Computed values

Within DFT (r2SCAN), LaIrO3 in Pnma is found to have a κ_L along the highest-κ direction at 300 K (r2SCAN, BTE) of 7.50 W/(m·K). Within r2SCAN+rVV10, AgAlTe2 in P-4m2 (temperature: 300) is found to have a κ_L along the highest-κ direction at 300 K (r2SCAN, BTE) of 2.62 W/(m·K), an isotropic average of the lattice thermal conductivity tensor at 300 K without isotopic disorder (phonon Boltzmann equation, r2SCAN meta-GGA) of 2.30 W/(m·K), a Γ_4ph/Γ_total of heat-carrying phonons at 300 K (r2SCAN, BTE) of 27.1 %, a phonon mean free path at 50% cumulative lattice thermal conductivity at 300 K (BTE, r2SCAN) of 13.9 nm, a κ_L along a at 300 K (BTE, r2SCAN) of 2.62 W/(m·K) and a b-axis κ_l at T = 300 K obtained by solving the BTE with the r²SCAN functional of 2.62 W/(m·K). GaV(BO3)2 in R-3 (temperature: 300) was studied in DFT (r2SCAN) (remark: without scattering by spins), where its κ_L along the highest-κ direction at 300 K (r2SCAN, BTE) equals 18.79 W/(m·K), its isotropic average of the lattice thermal conductivity tensor at 300 K without isotopic disorder (phonon Boltzmann equation, r2SCAN meta-GGA) equals 18.63 W/(m·K), its κ_L along a at 300 K (BTE, r2SCAN) equals 18.79 W/(m·K), its b-axis κ_l at T = 300 K obtained by solving the BTE with the r²SCAN functional equals 18.79 W/(m·K) and its lattice thermal conductivity κ_L in the c direction at 300 K from the phonon BTE with the r2SCAN functional equals 17.36 W/(m·K). Within DFT (r2SCAN), ZnSi2PN5 in P21 is found to have a κ_L along the highest-κ direction at 300 K (r2SCAN, BTE) of 42.33 W/(m·K). delafossite CuFeO2 in R-3m (temperature: 300) was studied in r2SCAN+rVV10 (remark: without scattering by spins), where its κ_L along the highest-κ direction at 300 K (r2SCAN, BTE) equals 26.40 W/(m·K), its isotropic average of the lattice thermal conductivity tensor at 300 K without isotopic disorder (phonon Boltzmann equation, r2SCAN meta-GGA) equals 18.72 W/(m·K), its κ_L along a at 300 K (BTE, r2SCAN) equals 14.35 W/(m·K), its b-axis κ_l at T = 300 K obtained by solving the BTE with the r²SCAN functional equals 14.35 W/(m·K) and its lattice thermal conductivity κ_L in the c direction at 300 K from the phonon BTE with the r2SCAN functional equals 26.40 W/(m·K). When it is measured, the thermal conductivity is 8.6 W/(m K) (301 K) and the thermal conductivity is 6 W/(m K) (304 K). Within DFT (r2SCAN), Ag2MgSiTe4 in I-4 (temperature: 300) is found to have a κ_L along the highest-κ direction at 300 K (r2SCAN, BTE) of 1.00 W/(m·K), an isotropic average of the lattice thermal conductivity tensor at 300 K without isotopic disorder (phonon Boltzmann equation, r2SCAN meta-GGA) of 1.01 W/(m·K), a four-phonon contribution to the total scattering rate of heat-carrying phonons at 300 K (r2SCAN) of 26 %, a phonon mean free path at 50% cumulative lattice thermal conductivity at 300 K (BTE, r2SCAN) of 58.1 nm, a κ_L along a at 300 K (BTE, r2SCAN) of 1.00 W/(m·K) and a b-axis κ_l at T = 300 K obtained by solving the BTE with the r²SCAN functional of 1.00 W/(m·K). Within DFT (r2SCAN), Y2ZrO5 in Cmcm (temperature: 300) is found to have a κ_L along the highest-κ direction at 300 K (r2SCAN, BTE) of 13.53 W/(m·K), an isotropic average of the lattice thermal conductivity tensor at 300 K without isotopic disorder (phonon Boltzmann equation, r2SCAN meta-GGA) of 11.33 W/(m·K), a Γ_4ph/Γ_total of heat-carrying phonons at 300 K (r2SCAN, BTE) of 6.1 %, a phonon mean free path at 50% cumulative lattice thermal conductivity at 300 K (BTE, r2SCAN) of 57.5 nm, a κ_L along a at 300 K (BTE, r2SCAN) of 11.77 W/(m·K) and a b-axis κ_l at T = 300 K obtained by solving the BTE with the r²SCAN functional of 8.57 W/(m·K). Within DFT (r2SCAN), Pt2IrTeSe5 in Pm (temperature: 300) is found to have a κ_L along the highest-κ direction at 300 K (r2SCAN, BTE) of 34.76 W/(m·K), an isotropic average of the lattice thermal conductivity tensor at 300 K without isotopic disorder (phonon Boltzmann equation, r2SCAN meta-GGA) of 18.58 W/(m·K), a Γ_4ph/Γ_total of heat-carrying phonons at 300 K (r2SCAN, BTE) of 5.1 %, a phonon mean free path at 50% cumulative lattice thermal conductivity at 300 K (BTE, r2SCAN) of 109.6 nm, a κ_L along a at 300 K (BTE, r2SCAN) of 15.94 W/(m·K) and a b-axis κ_l at T = 300 K obtained by solving the BTE with the r²SCAN functional of 34.76 W/(m·K). NaAgIn2Se4 in R-3m (temperature: 300) was studied in r2SCAN+rVV10, where its κ_L along the highest-κ direction at 300 K (r2SCAN, BTE) equals 1.32 W/(m·K), its isotropic average of the lattice thermal conductivity tensor at 300 K without isotopic disorder (phonon Boltzmann equation, r2SCAN meta-GGA) equals 1.09 W/(m·K), its Γ_4ph/Γ_total of heat-carrying phonons at 300 K (r2SCAN, BTE) equals 13.9 %, its phonon mean free path at 50% cumulative lattice thermal conductivity at 300 K (BTE, r2SCAN) equals 3.2 nm, its κ_L along a at 300 K (BTE, r2SCAN) equals 1.32 W/(m·K) and its b-axis κ_l at T = 300 K obtained by solving the BTE with the r²SCAN functional equals 1.32 W/(m·K). BiRhTe in P2_13 (temperature: 300) was studied in r2SCAN+rVV10, where its κ_L along the highest-κ direction at 300 K (r2SCAN, BTE) equals 10.98 W/(m·K), its isotropic average of the lattice thermal conductivity tensor at 300 K without isotopic disorder (phonon Boltzmann equation, r2SCAN meta-GGA) equals 11.13 W/(m·K), its Γ_4ph/Γ_total of heat-carrying phonons at 300 K (r2SCAN, BTE) equals 3.4 %, its phonon mean free path at 50% cumulative lattice thermal conductivity at 300 K (BTE, r2SCAN) equals 135.8 nm, its κ_L along a at 300 K (BTE, r2SCAN) equals 10.98 W/(m·K) and its b-axis κ_l at T = 300 K obtained by solving the BTE with the r²SCAN functional equals 10.98 W/(m·K). wurtzite BeSe in P63mc (temperature: 300) was studied in r2SCAN+rVV10, where its κ_L along the highest-κ direction at 300 K (r2SCAN, BTE) equals 86.03 W/(m·K), its isotropic average of the lattice thermal conductivity tensor at 300 K without isotopic disorder (phonon Boltzmann equation, r2SCAN meta-GGA) equals 199.77 W/(m·K), its Γ_4ph/Γ_total of heat-carrying phonons at 300 K (r2SCAN, BTE) equals 7.6 %, its phonon mean free path at 50% cumulative lattice thermal conductivity at 300 K (BTE, r2SCAN) equals 119.1 nm, its κ_L along a at 300 K (BTE, r2SCAN) equals 86.03 W/(m·K) and its b-axis κ_l at T = 300 K obtained by solving the BTE with the r²SCAN functional equals 86.03 W/(m·K). PbBe15O16 in P3 (temperature: 300) was studied in DFT (r2SCAN), where its κ_L along the highest-κ direction at 300 K (r2SCAN, BTE) equals 15.53 W/(m·K), its isotropic average of the lattice thermal conductivity tensor at 300 K without isotopic disorder (phonon Boltzmann equation, r2SCAN meta-GGA) equals 12.12 W/(m·K), its Γ_4ph/Γ_total of heat-carrying phonons at 300 K (r2SCAN, BTE) equals 6.5 %, its phonon mean free path at 50% cumulative lattice thermal conductivity at 300 K (BTE, r2SCAN) equals 15.5 nm, its κ_L along a at 300 K (BTE, r2SCAN) equals 15.53 W/(m·K) and its b-axis κ_l at T = 300 K obtained by solving the BTE with the r²SCAN functional equals 15.53 W/(m·K). In2GaAlSiTe4 in P1 was studied in r2SCAN+rVV10, where its κ_L along the highest-κ direction at 300 K (r2SCAN, BTE) equals 4.32 W/(m·K). Mg2W3O8 in P2_13 was studied in DFT (r2SCAN), where its κ_L along the highest-κ direction at 300 K (r2SCAN, BTE) equals 8.35 W/(m·K). Within r2SCAN+rVV10, Cs5SnP3 in P2_1/c (temperature: 300) is found to have a κ_L along the highest-κ direction at 300 K (r2SCAN, BTE) of 0.28 W/(m·K), an isotropic average of the lattice thermal conductivity tensor at 300 K without isotopic disorder (phonon Boltzmann equation, r2SCAN meta-GGA) of 0.26 W/(m·K), a Γ_4ph/Γ_total of heat-carrying phonons at 300 K (r2SCAN, BTE) of 15.6 %, a phonon mean free path at 50% cumulative lattice thermal conductivity at 300 K (BTE, r2SCAN) of 3.4 nm, a κ_L along a at 300 K (BTE, r2SCAN) of 0.27 W/(m·K) and a b-axis κ_l at T = 300 K obtained by solving the BTE with the r²SCAN functional of 0.28 W/(m·K). CaGd2ThAs4 in R-3m (temperature: 300) was studied in r2SCAN+rVV10 (remark: without scattering by spins), where its κ_L along the highest-κ direction at 300 K (r2SCAN, BTE) equals 8.26 W/(m·K), its isotropic average of the lattice thermal conductivity tensor at 300 K without isotopic disorder (phonon Boltzmann equation, r2SCAN meta-GGA) equals 7.01 W/(m·K), its κ_L along a at 300 K (BTE, r2SCAN) equals 8.26 W/(m·K), its b-axis κ_l at T = 300 K obtained by solving the BTE with the r²SCAN functional equals 8.26 W/(m·K) and its lattice thermal conductivity κ_L in the c direction at 300 K from the phonon BTE with the r2SCAN functional equals 4.28 W/(m·K). KAl3SnP4 in P3m1 (temperature: 300) was studied in r2SCAN+rVV10, where its κ_L along the highest-κ direction at 300 K (r2SCAN, BTE) equals 15.17 W/(m·K), its isotropic average of the lattice thermal conductivity tensor at 300 K without isotopic disorder (phonon Boltzmann equation, r2SCAN meta-GGA) equals 11.39 W/(m·K), its Γ_4ph/Γ_total of heat-carrying phonons at 300 K (r2SCAN, BTE) equals 12.8 %, its phonon mean free path at 50% cumulative lattice thermal conductivity at 300 K (BTE, r2SCAN) equals 29.5 nm, its κ_L along a at 300 K (BTE, r2SCAN) equals 15.17 W/(m·K) and its b-axis κ_l at T = 300 K obtained by solving the BTE with the r²SCAN functional equals 15.17 W/(m·K). CuGaGe2P4 in Pc was studied in r2SCAN+rVV10, where its κ_L along the highest-κ direction at 300 K (r2SCAN, BTE) equals 50.36 W/(m·K) and its κ_L enhancement of the isotopically pure crystal over natural abundance at 300 K in r2SCAN with van der Waals interactions equals 8.2 %. Within DFT (r2SCAN), ordered Hg0.5Cd0.5Te in P3m1 is found to have a κ_L along the highest-κ direction at 300 K (r2SCAN, BTE) of 1.19 W/(m·K), an isotropic average of the lattice thermal conductivity tensor at 300 K without isotopic disorder (phonon Boltzmann equation, r2SCAN meta-GGA) of 1.16 W/(m·K), a Γ_4ph/Γ_total of heat-carrying phonons at 300 K (r2SCAN, BTE) of 41.0 %, a phonon mean free path at 50% cumulative lattice thermal conductivity at 300 K (BTE, r2SCAN) of 21.8 nm, a κ_L along a at 300 K (BTE, r2SCAN) of 1.19 W/(m·K) and a b-axis κ_l at T = 300 K obtained by solving the BTE with the r²SCAN functional of 1.19 W/(m·K). Within DFT (r2SCAN), LaSiN2H in Pca2_1 (temperature: 300) is found to have a κ_L along the highest-κ direction at 300 K (r2SCAN, BTE) of 19.72 W/(m·K), an isotropic average of the lattice thermal conductivity tensor at 300 K without isotopic disorder (phonon Boltzmann equation, r2SCAN meta-GGA) of 15.63 W/(m·K), a Γ_4ph/Γ_total of heat-carrying phonons at 300 K (r2SCAN, BTE) of 4.1 %, a phonon mean free path at 50% cumulative lattice thermal conductivity at 300 K (BTE, r2SCAN) of 90.8 nm, a κ_L along a at 300 K (BTE, r2SCAN) of 16.39 W/(m·K) and a b-axis κ_l at T = 300 K obtained by solving the BTE with the r²SCAN functional of 10.46 W/(m·K). In2GeS in I-42d (temperature: 300) was studied in DFT (r2SCAN), where its κ_L along the highest-κ direction at 300 K (r2SCAN, BTE) equals 8.11 W/(m·K), its isotropic average of the lattice thermal conductivity tensor at 300 K without isotopic disorder (phonon Boltzmann equation, r2SCAN meta-GGA) equals 8.10 W/(m·K), its Γ_4ph/Γ_total of heat-carrying phonons at 300 K (r2SCAN, BTE) equals 20.1 %, its phonon mean free path at 50% cumulative lattice thermal conductivity at 300 K (BTE, r2SCAN) equals 115.8 nm, its κ_L along a at 300 K (BTE, r2SCAN) equals 8.11 W/(m·K) and its b-axis κ_l at T = 300 K obtained by solving the BTE with the r²SCAN functional equals 8.11 W/(m·K). Within DFT (r2SCAN), CaWN2 in P6_3/mmc (temperature: 300) is found to have a κ_L along the highest-κ direction at 300 K (r2SCAN, BTE) of 86.29 W/(m·K), an isotropic average of the lattice thermal conductivity tensor at 300 K without isotopic disorder (phonon Boltzmann equation, r2SCAN meta-GGA) of 76.99 W/(m·K), a Γ_4ph/Γ_total of heat-carrying phonons at 300 K (r2SCAN, BTE) of 2.9 %, a phonon mean free path at 50% cumulative lattice thermal conductivity at 300 K (BTE, r2SCAN) of 114.0 nm, a κ_L along a at 300 K (BTE, r2SCAN) of 86.29 W/(m·K) and a b-axis κ_l at T = 300 K obtained by solving the BTE with the r²SCAN functional of 86.29 W/(m·K). Within DFT (r2SCAN), HgBe4TeSe3 in P3m1 (temperature: 300) is found to have a κ_L along the highest-κ direction at 300 K (r2SCAN, BTE) of 18.87 W/(m·K), an isotropic average of the lattice thermal conductivity tensor at 300 K without isotopic disorder (phonon Boltzmann equation, r2SCAN meta-GGA) of 16.49 W/(m·K), a Γ_4ph/Γ_total of heat-carrying phonons at 300 K (r2SCAN, BTE) of 11.2 %, a phonon mean free path at 50% cumulative lattice thermal conductivity at 300 K (BTE, r2SCAN) of 40.4 nm, a κ_L along a at 300 K (BTE, r2SCAN) of 18.87 W/(m·K) and a b-axis κ_l at T = 300 K obtained by solving the BTE with the r²SCAN functional of 18.87 W/(m·K). GaGe2Si4As in R3m was studied in DFT (r2SCAN), where its κ_L along the highest-κ direction at 300 K (r2SCAN, BTE) equals 49.78 W/(m·K). double perovskite La2MgGeO6 was studied in DFT (r2SCAN), where its κ_L along the highest-κ direction at 300 K (r2SCAN, BTE) equals 3.69 W/(m·K). Be10O7N2 in P3m1 (temperature: 300, grain: 20) was studied in DFT (r2SCAN), where its κ_L along the highest-κ direction at 300 K (r2SCAN, BTE) equals 170.54 W/(m·K), its isotropic average of the lattice thermal conductivity tensor at 300 K without isotopic disorder (phonon Boltzmann equation, r2SCAN meta-GGA) equals 139.39 W/(m·K), its Γ_4ph/Γ_total of heat-carrying phonons at 300 K (r2SCAN, BTE) equals 4.4 %, its phonon mean free path at 50% cumulative lattice thermal conductivity at 300 K (BTE, r2SCAN) equals 58.1 nm, its κ_L along a at 300 K (BTE, r2SCAN) equals 170.54 W/(m·K) and its b-axis κ_l at T = 300 K obtained by solving the BTE with the r²SCAN functional equals 170.54 W/(m·K). Within DFT (r2SCAN), Cs2KSc(BO3)2 in P2_1 (temperature: 300) is found to have a κ_L along the highest-κ direction at 300 K (r2SCAN, BTE) of 0.80 W/(m·K), an isotropic average of the lattice thermal conductivity tensor at 300 K without isotopic disorder (phonon Boltzmann equation, r2SCAN meta-GGA) of 0.74 W/(m·K), a Γ_4ph/Γ_total of heat-carrying phonons at 300 K (r2SCAN, BTE) of 20.9 %, a phonon mean free path at 50% cumulative lattice thermal conductivity at 300 K (BTE, r2SCAN) of 16.2 nm, a κ_L along a at 300 K (BTE, r2SCAN) of 0.79 W/(m·K) and a b-axis κ_l at T = 300 K obtained by solving the BTE with the r²SCAN functional of 0.79 W/(m·K). Within DFT (r2SCAN), ordered Mg0.75Zn0.25O2 in R-3 (temperature: 300) is found to have a κ_L along the highest-κ direction at 300 K (r2SCAN, BTE) of 15.37 W/(m·K), an isotropic average of the lattice thermal conductivity tensor at 300 K without isotopic disorder (phonon Boltzmann equation, r2SCAN meta-GGA) of 15.56 W/(m·K), a Γ_4ph/Γ_total of heat-carrying phonons at 300 K (r2SCAN, BTE) of 5.0 %, a phonon mean free path at 50% cumulative lattice thermal conductivity at 300 K (BTE, r2SCAN) of 36.0 nm, a κ_L along a at 300 K (BTE, r2SCAN) of 14.82 W/(m·K) and a b-axis κ_l at T = 300 K obtained by solving the BTE with the r²SCAN functional of 14.82 W/(m·K). Within DFT (r2SCAN), Au3ScO6 in C2/m (temperature: 300) is found to have a κ_L along the highest-κ direction at 300 K (r2SCAN, BTE) of 10.61 W/(m·K), an isotropic average of the lattice thermal conductivity tensor at 300 K without isotopic disorder (phonon Boltzmann equation, r2SCAN meta-GGA) of 7.22 W/(m·K), a Γ_4ph/Γ_total of heat-carrying phonons at 300 K (r2SCAN, BTE) of 19.1 %, a phonon mean free path at 50% cumulative lattice thermal conductivity at 300 K (BTE, r2SCAN) of 24.7 nm, a κ_L along a at 300 K (BTE, r2SCAN) of 7.97 W/(m·K) and a b-axis κ_l at T = 300 K obtained by solving the BTE with the r²SCAN functional of 7.74 W/(m·K). Within DFT (r2SCAN), Zn2Pt2SnO8 in Pm is found to have a κ_L along the highest-κ direction at 300 K (r2SCAN, BTE) of 28.37 W/(m·K). Within DFT (r2SCAN), LiBe2AlS4 in I-4 (temperature: 300, grain: 20) is found to have a κ_L along the highest-κ direction at 300 K (r2SCAN, BTE) of 39.31 W/(m·K), an isotropic average of the lattice thermal conductivity tensor at 300 K without isotopic disorder (phonon Boltzmann equation, r2SCAN meta-GGA) of 38.81 W/(m·K), a Γ_4ph/Γ_total of heat-carrying phonons at 300 K (r2SCAN, BTE) of 5.5 %, a phonon mean free path at 50% cumulative lattice thermal conductivity at 300 K (BTE, r2SCAN) of 143.5 nm, a κ_L along a at 300 K (BTE, r2SCAN) of 39.31 W/(m·K) and a b-axis κ_l at T = 300 K obtained by solving the BTE with the r²SCAN functional of 39.31 W/(m·K). Within DFT (r2SCAN), Ge9O3N10 in P2_1/m (temperature: 300) is found to have a κ_L along the highest-κ direction at 300 K (r2SCAN, BTE) of 47.68 W/(m·K), an isotropic average of the lattice thermal conductivity tensor at 300 K without isotopic disorder (phonon Boltzmann equation, r2SCAN meta-GGA) of 23.55 W/(m·K), a Γ_4ph/Γ_total of heat-carrying phonons at 300 K (r2SCAN, BTE) of 7.3 %, a phonon mean free path at 50% cumulative lattice thermal conductivity at 300 K (BTE, r2SCAN) of 63.5 nm, a κ_L along a at 300 K (BTE, r2SCAN) of 9.65 W/(m·K) and a b-axis κ_l at T = 300 K obtained by solving the BTE with the r²SCAN functional of 47.68 W/(m·K).